Simulation summary

With DFT-LDA, we obtain for orthorhombic CaZn3O4 [Amm2] an atomic volume of 13.1 Å^3/atom.

With r²SCAN+rVV10, we obtain for hexagonal Y3NiZn2Al3 [P-62m] an atomic volume of 19.3 Å^3/atom.

Calculations on B4CO4 [I-4] (at 5 GPa) with GGA-PBEsol yield an atomic volume of 6.5 Å^3/atom.

Calculations on trigonal TaNbS2Se2 [P3m1] with r²SCAN+D3(BJ) yield an atomic volume of 20.9 Å^3/atom.

With TM, we obtain for cubic ScHfMo4 [F-43m] (at 2.5 GPa) an atomic volume of 17.6 Å^3/atom.

With HSE12, we obtain for YLiSTe [R-3m] an atomic volume of 24.8 Å^3/atom.

With GGA-PBEsol, we obtain for tetragonal LaHfGe [P4/nmm] an atomic volume of 24.2 Å^3/atom.

With optB88-vdW, we obtain for tetragonal TaAs [I41md] an atomic volume of 17.7 Å^3/atom.

Calculations on Pb3ZnSTe3 [R3m] with r²SCAN0 (remark: doubtful: this method may have relaxed the cell to another structure than the given one) yield an atomic volume of 31.1 Å^3/atom.

With r²SCAN, we obtain for BaSrSn [P4/nmm] an atomic volume of 42.7 Å^3/atom.

With HSE, we obtain for orthorhombic Mg2CdHgSSe3 [Amm2] an atomic volume of 26.8 Å^3/atom.

With r²SCAN, we obtain for orthorhombic BaCdF4 [Cmcm] an atomic volume of 18.1 Å^3/atom.

With DFT-LDA, we obtain for tetragonal Ti2SiGeO8 [I-4m2] an atomic volume of 9.9 Å^3/atom.

Calculations on CoTe2 [P-3m1] with GGA-PBEsol yield an atomic volume of 21.6 Å^3/atom. In the lab, CoTe2 (Pnnm) shows a volume of 21.60 Å³/atom (diffraction).

Calculations on MnB2 [Cmmm] with HISS (remark: not the ground state; doubtful: it relaxed to a cell whose proportions differ from the given one's by over 8%) yield an atomic volume of 9.1 Å^3/atom. In experiments on MnB2 (P6/mmm), the volume is 7.93 Å³/atom (diffraction).

With DFT-LDA, we obtain for rhombohedral Ga7Sb5As2 [R3m] an atomic volume of 26.2 Å^3/atom.

With r²SCAN+D3(BJ), we obtain for rhombohedral Zn5S2Se2Te [R3m] (+1.5% biaxial strain in the (10-10) plane) an atomic volume of 22.6 Å^3/atom.

With GGA-PBEsol, we obtain for TaNb2 [Cmcm] an atomic volume of 17.6 Å^3/atom.

With PET-OMAD-S (machine-learned potential), we obtain for CsRbMg2As2 [P4mm] an atomic volume of 29.2 Å^3/atom.

Calculations on monoclinic CdZn2S3 [Cc] with BEEF-vdW yield an atomic volume of 22.3 Å^3/atom.

With GGA-PBEsol, we obtain for rhombohedral In2Ga2NAs3 [R3m] an atomic volume of 22.4 Å^3/atom.

With r²SCAN, we obtain for tetragonal Sn2Si3C4Ge [I-4m2] an atomic volume of 14.4 Å^3/atom.

With r²SCAN, we obtain for orthorhombic CaBiN [Pmmn] an atomic volume of 21.9 Å^3/atom.

Calculations on tetragonal Hf2Si [I4/mcm] with TM yield an atomic volume of 18.2 Å^3/atom.

Calculations on monoclinic In4Sb3P [Cm] (-1% uniaxial strain along [001]) with SevenNet-l3i5 (machine-learned potential) yield an atomic volume of 33.8 Å^3/atom.

Calculations on tetragonal RbIr2As2 [I4/mmm] with PET-MAD-S 1.6 (machine-learned potential) yield an atomic volume of 22.7 Å^3/atom.

Calculations on monoclinic Ca4Se2BrCl3 [Cm] with r²SCAN yield an atomic volume of 28.6 Å^3/atom.

With HSE, we obtain for orthorhombic HgMg3Te4 [Amm2] an atomic volume of 34.1 Å^3/atom.

Calculations on trigonal Ti3NbGa2N2 [P3m1] with BEEF-vdW yield an atomic volume of 13.4 Å^3/atom.

Calculations on monoclinic PbSn5S6 [C2/m] with HSEsol yield an atomic volume of 23.9 Å^3/atom.

With PET-OMat-S+D3(BJ) (machine-learned potential), we obtain for rhombohedral TiSHI [R3m] an atomic volume of 16.6 Å^3/atom.

With GGA-PBEsol, we obtain for cubic NbRuCuAl [F-43m] an atomic volume of 14.2 Å^3/atom.